Calculated properties

- ordered In<sub>0.5</sub>Al<sub>0.25</sub>Ga<sub>0.25</sub>As<sub>0.5</sub>Sb<sub>0.5</sub> [No. 6], -3% biaxial strain in the (001) plane: LDA strain energy per atom 16.76 meV per atom, average in-plane stress (tensile positive) -3.297 GPa
- PdCo<sub>2</sub>FeN [No. 123]: SCAN magnetic moment per atom 1.33 μ_B/atom
- HgCd<sub>2</sub>S<sub>3</sub> [No. 156]: PBEsol softest optical mode frequency at q = 0 (negative if unstable) 27.22 cm^-1, isotropic average of the lattice thermal conductivity tensor at 300 K 3.023 W/mK, 300 K lattice thermal conductivity (LTC) transverse to the c axis 3.456 W/mK, κ<sub>L</sub>,c(300 K) 2.157 W/mK, κ<sub>l</sub>,avg (300 K, no isotope scattering) 3.086 W/mK
- bismuth telluride [No. 167]: PBEsol softest optical mode frequency at q = 0 (negative if unstable) 10.66 cm^-1
- GaZnTiZr [No. 119]: HSE06 calculated energy gap 0.00 eV
- ThCr2Si2-type Co<sub>2</sub>LaP<sub>2</sub>, at 2 GPa: MACE-MPA-0 (machine-learned potential) softest optical mode frequency at q = 0 (negative if unstable) 102.6 cm^-1
- Pt<sub>3</sub>K<sub>2</sub>Se<sub>4</sub> [No. 69]: rev-vdW-DF2 formation energy -0.59 eV per atom
- Cd<sub>2</sub>BeTe<sub>3</sub> [No. 156], -1.2% biaxial strain in the (0001) plane: r2SCAN unit cell dimension a 4.360 Å, lattice parameter c 22.19 Å, ρ<sub>calc</sub> 5.605 g/cm3, average nearest-neighbor distance 2.635 Å, smallest first-neighbour distance of cadmium 2.778 Å, maximum distance from Cd to its first-shell neighbors 2.809 Å
- CN [Pnnm], -0.5% uniaxial strain along [010]: B3LYP (remark: without LO-TO splitting) maximum zone-center phonon frequency (no LO-TO splitting) 1363 cm^-1 [experiment: unstrained CN (Pbca): highest zone-centre phonon = 2340 cm⁻¹ (20 K, Raman spectroscopy)]
- cesium tellurate [No. 139]: HSE06 volume per atom 19.0 Å³ per atom
- Mo<sub>2</sub>HfCN<sub>2</sub> [No. 107]: optPBE-vdW near-Fermi-level density of states (DOS, window half-width ≈ 0.2 eV) 0.357 states/eV per atom
- ZnPd<sub>5</sub>Ti [No. 123]: r2SCAN formation energy -0.49 eV per atom
- ordered Cd<sub>0.75</sub>Hg<sub>0.25</sub>Se<sub>0.5</sub>S<sub>0.25</sub>Te<sub>0.25</sub> [No. 8]: r2SCAN+D3(BJ)-ATM volume per atom 29.2 Å³ per atom
- Si<sub>3</sub>N<sub>2</sub>O<sub>3</sub> [No. 63]: MACE-MPA-0 (machine-learned potential) G<sub>H</sub> 125.0 GPa, VRH Young's modulus 318.3 GPa, Poisson's ratio (Voigt–Reuss–Hill average) 0.274, v<sub>L</sub> (polycrystal) 10.47 km s⁻¹, transverse sound velocity v<sub>t</sub> of the polycrystalline aggregate 5.848 km s⁻¹, Debye temperature derived from elastic moduli 928.2 K
- WNbCN [No. 6]: PBEsol (remark: doubtful) e-ph coupling constant 0.114, electronic mean free path ℓ at 300 K 22.65 nm
- Nb<sub>2</sub>Ba<sub>2</sub>O<sub>7</sub> [No. 12], at 16 GPa: LDA volume per atom 12.5 Å³ per atom
- Ru<sub>2</sub>WNbTa<sub>2</sub> [No. 65]: PBEsol formation energy -0.26 eV per atom
- IrTeI [No. 156]: r2SCAN+D3(BJ) (remark: doubtful: two programs disagree under rev-vdW-DF2) orientationally averaged effective hole mass (harmonic average) 0.611 m₀
- TiAgGa [Amm2], on the lattice of ScAgGa: PBEsol calculated energy gap 0.00 eV
- InAg<sub>4</sub>Y<sub>3</sub>Se<sub>8</sub> [No. 12]: MGGAC calculated direct band gap 1.404 eV
- LaSiAl [P63/mmc], on the lattice of LaGaAl: vdW-DF-cx (remark: doubtful) near-Fermi-level density of states (DOS, window half-width ≈ 0.2 eV) 0.302 states/eV per atom
- Rb<sub>2</sub>Mg<sub>2</sub>PBi [No. 99]: PBEsol (remark: without LO-TO splitting) maximum zone-center phonon frequency (no LO-TO splitting) 285 cm^-1
- SnGaTlHgBr<sub>4</sub> [No. 8]: r2SCAN formation energy -0.76 eV per atom
- SnCu<sub>5</sub>Sb [No. 123]: vdW-DF3-opt1 volume per atom 15.5 Å³ per atom
- K2CaCdP2 [P-4m2]: r2SCAN volume per atom 27.9 Å³ per atom
- Zr3Ti6CN2 [C2/m]: AM05 near-Fermi-level density of states (DOS, window half-width ≈ 0.4 eV) 0.718 states/eV per atom
- InTl<sub>3</sub>Ba<sub>4</sub>Sb<sub>4</sub> [No. 8]: LDA (remark: doubtful: it includes the strain energy of another functional's geometry) formation energy -0.70 eV per atom
- CdAgLaP<sub>2</sub> [No. 156]: PET-OMAD-S (machine-learned potential) (remark: without LO-TO splitting) maximum zone-center phonon frequency (no LO-TO splitting) 275 cm^-1
- ordered In<sub>0.5</sub>GaAl<sub>0.5</sub>NAs [No. 6], at 2 GPa: PBEsol (remark: without LO-TO splitting) maximum zone-center phonon frequency (no LO-TO splitting) 582 cm^-1
- RuLaP [No. 194]: PBEsol softest optical mode frequency at q = 0 (negative if unstable) 80.30 cm^-1
- ordered CdSiP<sub>0.5</sub>Sb<sub>0.5</sub>As [No. 5]: r2SCAN0 calculated energy gap 2.13 eV
- GeBiTe2Se [C2], -0.5% biaxial strain in the (001) plane: PET-OMat-S+D3(BJ) (machine-learned potential) softest optical mode frequency at q = 0 (negative if unstable) 19.81 cm^-1